Simulation summary

We ran DFT-PBE on orthorhombic EuGd2O4 in Cmcm, orthorhombic and found that its density is 8.17 g/cm³, its energy above competing phases is 52 meV/atom, its cohesive energy is 6.33 eV/atom and its states at Fermi level is 0.26 per eV per atom.
When tetragonal CePd6Bi in I4mm, tetragonal is calculated with DFT-r2SCAN, the volume is 18 Å³ per atom.
When half-Heusler LiMgSb in F-43m, cubic is calculated with DFT-PBE, the computed band gap is 1.2 eV.
We ran DFT-HSE06 on monoclinic Te2IBr in C2/m, monoclinic and found that its computed least direct gap is 1.63 eV.
We ran r2SCAN0 on KYCl4 in P2/c and found that its computed band gap is 7.5 eV.
When orthorhombic CrMn2Fe2B5 in Cmcm, orthorhombic is calculated with DFT-PBE, the largest atomic moment is 1.70 μB, the magnetisation is 1.04 T, the size of the spin polarisation at Fermi level is 16 % and the lead of parallel spins over the best other order is 49 meV per magnetic atom.
We ran r2SCAN+rVV10 on trigonal Y2Bi4Se9 in P-3m1, trigonal and found that its net magnetic moment is 0.0 μB per atom.
When orthorhombic Rh2MnSi in Pnma, orthorhombic is calculated with DFT-r2SCAN, the formation energy is -0.7 eV per atom.
We ran r2SCAN+rVV10 fit to orders on triclinic KVCl3 in P-1, triclinic (transition: Néel) and found that its Curie-Weiss temperature by the fit to orders is -769 K.
We ran r2SCAN+U on tetragonal Cd3CoO5 in P4/nmm, tetragonal and found that its formation energy is -1.1 eV per atom.
Experiment gives Au2TiIn (Fm-3m) a volume of 17.38 Å³/atom (diffraction). We ran DFT-PBE on Heusler Au2TiIn and found that its volume is 18 Å³ per atom.
We ran r2SCAN+rVV10 on orthorhombic Na2CuTaTe4 in I222, orthorhombic and found that its formation energy is -0.5 eV per atom.
When monoclinic CsTaSe5 in P2_1, monoclinic is calculated with r2SCAN+rVV10, the density is 5.34 g/cm³, the energy above competing phases is 102 meV/atom and the cohesive energy is 3.97 eV/atom.
We ran DFT-r2SCAN on Li2NiVO4 in Cm and found that its formation energy is -2.1 eV per atom.
We ran DFT-r2SCAN on hexagonal BaAg3Ge2 in P6/mmm, hexagonal and found that its bulk modulus is 61 GPa.
In the lab, SnO2 (tetragonal, P42/mnm) shows a formation enthalpy of -577.6 kJ/mol (298.15 K). We ran DFT-HSE06 on SnO2 in Cmmm and found that its formation energy is -1.4 eV per atom.
When monoclinic Ba2Ir2CdIn3 in Cm, monoclinic is calculated with DFT-r2SCAN, the density is 8.86 g/cm³, the cohesive energy is 3.76 eV/atom and the states at Fermi level is 0.48 per eV per atom.
We ran r2SCAN+U+rVV10 on rhombohedral NiMnCl6 in R-3, rhombohedral and found that its density is 3.37 g/cm³ and its energy above competing phases is 108 meV/atom.
When KOH·4H2O in P1 (no spin) is calculated with r2SCAN+rVV10, the formation energy is -1.2 eV per atom.
When rhombohedral PbMn2GeO6 in R3, rhombohedral is calculated with r2SCAN+rVV10, the largest atomic moment is 4.02 μB, the magnetisation is 0.00 T and the lead of parallel spins over the best other order is -16 meV per magnetic atom.
We ran DFT-r2SCAN on tetragonal Cs2LiYP2 in P-4m2, tetragonal and found that its net magnetic moment is 0.0 μB per atom.
When monoclinic Na5Bi3O10 in C2/m, monoclinic is calculated with DFT-r2SCAN, the net magnetic moment is 0.0 μB per atom.
When orthorhombic RaSr2Cl6 in Immm, orthorhombic is calculated with r2SCAN0, the computed least direct gap is 7.66 eV, the density is 3.70 g/cm³ and the energy above competing phases is 16 meV/atom.
When rhombohedral Na2TiBr6 in R-3, rhombohedral is calculated with r2SCAN+rVV10, the volume is 28 Å³ per atom.